Q: What does DFT-PBEsol give for BiLaO3 in R3c?
A: The formation energy from the elements is -2.38 eV/atom.

Q: What does DFT-PBE give for Ru₂CuAl₆ in #12 (at 10 GPa)?
A: The volume is 13.3 Å³/atom.

Q: What does DFT-PBE give for pyrite-type SnO2 in Pa-3 (-1% biaxial strain in the (111) plane)?
A: The calculated band gap is 0.65 eV.
As measured, SnO2 (P42/mnm) has a band gap of 3.6 eV (n-type).

Task: estimate the DFT-PBE result for hexagonal-diamond Ge (+1.2% shear strain between [11-20] and [0001]).
Answer: mean NN distance 2.490 Å, shortest Ge–neighbor distance in the first coordination shell 2.490 Å and d_max from Ge to its first coordination shell 2.508 Å

Q: What does MACE-MPA-0 (machine-learned potential) give for MgCd3Zn4O8 in P3m1 (-0.5% uniaxial strain along [0001])?
A: The elastic strain energy is 0.136 meV per atom and the applied uniaxial stress (σ > 0 for tension) is -0.617 GPa.

Task: estimate the PW91 result for LiBiSe₂ in #160.
Answer: calculated band gap 1.11 eV

Q: What does DFT-PBEsol give for SnGe₃ in #156 (+4.5% shear strain between [1-100] and [11-20])?
A: The lowest optical phonon frequency at Γ (imaginary shown as negative) is 36.47 1/cm.

Q: What does DFT-PBEsol give for GeSb2Se2Te2 in R-3m (+3% biaxial strain in the (0001) plane, other dimensions held)?
A: The density of states within about 0.2 eV of the Fermi energy is 0.097 states/eV per atom, the elastic strain energy is 16.82 meV per atom and the half-trace of the in-plane stress tensor (compression negative) is 3.277 GPa.

Q: What does DFT-PBEsol give for a sheet of MoS2 (+1.6% biaxial strain in its plane) (remark: without LO-TO splitting)?
A: The highest Γ-point phonon frequency is 465 1/cm.

Task: estimate the rVV10 result for Fe in Fm-3m (remark: doubtful).
Answer: density of states within about 0.2 eV of the Fermi energy 1.737 states/eV per atom, ⟨v_F⟩ 3.569 10⁵ m/s, Voigt–Reuss–Hill shear modulus 172.8 GPa, E_VRH 432.7 GPa, single-crystal elastic constant C11 428.7 GPa and single-crystal elastic constant C12 221.4 GPa
Experiment gives Fe (Im-3m) a shear modulus of 78 GPa (polycrystal, 300 K) and a Young's modulus of 212 GPa (polycrystal, 293 K, flexural resonance).

Q: What does DFT-r2SCAN give for a sheet of In5GaTe6?
A: The E_vac − E_CBM is 3.78 eV.

Task: estimate the DFT-PBEsol result for VCrB₇C in #6 (+2.25% biaxial strain in the (001) plane, other dimensions held).
Answer: density of states within about 0.2 eV of the Fermi energy 0.142 states/eV per atom, elastic strain energy 14.76 meV per atom and half-trace of the in-plane stress tensor (compression negative) 13.58 GPa

Task: estimate the DFT-r2SCAN result for IrCo4Al7 in Pmmm.
Answer: density of states within about 0.4 eV of the Fermi energy 0.567 states/eV per atom

Task: estimate the MACE-MPA-0 (machine-learned potential) result for TaP in I41md.
Answer: volume 15.5 Å³/atom

Q: What does WC give for In₃N₂Sb in #119?
A: The formation energy from the elements is 0.10 eV/atom.

Q: What does DFT-PBE give for a sheet of GaTe?
A: The in-plane ⟨Y_2D⟩ is 52.83 N/m.

Task: estimate the DFT (LDA) result for a freestanding sheet of W₂S₃Se (+2% biaxial strain in its plane) (remark: doubtful).
Answer: ionisation energy 5.55 eV

Task: estimate the r2SCAN+D3(BJ) result for Sn₂SSe₃ in #187.
Answer: volume 24.5 Å³/atom

Task: estimate the MACE-MPA-0 (machine-learned potential) result for smithsonite (ZnCO3) in R-3c (+0.5% biaxial strain in the (0001) plane).
Answer: elastic strain energy 0.389 meV per atom and half-trace of the in-plane stress tensor (compression negative) 1.251 GPa

Task: estimate the PBE+D3(BJ) result for Mg₂AsI in #160.
Answer: volume 30.6 Å³/atom

Q: What does WC give for epsilon-TiH₂ in #139 (remark: doubtful)?
A: The ⟨v_F⟩ is 2.411 10⁵ m/s.

Task: estimate the DFT-PBEsol result for TiNi₂Al in #225.
Answer: bulk elastic modulus 180 GPa

Task: estimate the MACE-MPA-0 (machine-learned potential) result for BaLaCo₂O₆ in #123 (-1% biaxial strain in the (001) plane).
Answer: volume 12.2 Å³/atom

Q: What does PBE+D3(BJ) give for WMo₂S₆ in #8 (+1.5% biaxial strain in the (001) plane)?
A: The lattice parameter a is 5.546 Å, the b-axis lattice constant is 9.606 Å, the c is 6.231 Å, the density is 5.951 g/cc, the mean NN distance is 2.411 Å and the shortest W–neighbor distance in the first coordination shell is 2.409 Å.

Q: What does DFT-PBE give for Bi2ScAlO6 in P4/mmm?
A: The lattice parameter a is 3.968 Å, the c is 7.783 Å, the density is 7.941 g/cc and the mean NN distance is 2.082 Å.

Task: estimate the MACE-MPA-0 (machine-learned potential) result for Ga₄HfGeSi₂O₁₄ in #8.
Answer: formation energy from the elements -2.40 eV/atom

Q: What does DFT-r2SCAN give for CsLuC₂O₆ in #15 (-2% uniaxial strain along [100])?
A: The d_max from O to its first coordination shell is 1.290 Å and the mean transverse strain ε_trans is 0.574 %.

Q: What does DFT (LDA) give for Si2CGe in P-4m2?
A: The volume is 14.7 Å³/atom.

Q: What does DFT-PBE give for a sheet of WMo3SSe7 (remark: doubtful)?
A: The ionisation energy is 5.40 eV.

Task: estimate the WC result for In₂SbAs in #115 (+3% uniaxial strain along [001]).
Answer: elastic strain energy 3.698 meV per atom and applied uniaxial stress (σ > 0 for tension) 1.285 GPa

Q: What does PBEsol0 give for K4SnS4 in P-43m?
A: The calculated band gap is 3.51 eV.

Task: estimate the PET-OMat-S (machine-learned potential) result for RuCo₂NiSi₈ in #160.
Answer: Voigt–Reuss–Hill shear modulus 46.63 GPa, E_VRH 126.7 GPa, single-crystal elastic constant C11 204.6 GPa, single-crystal elastic constant C12 112.3 GPa, single-crystal elastic constant C13 122.9 GPa and single-crystal elastic constant C33 226.6 GPa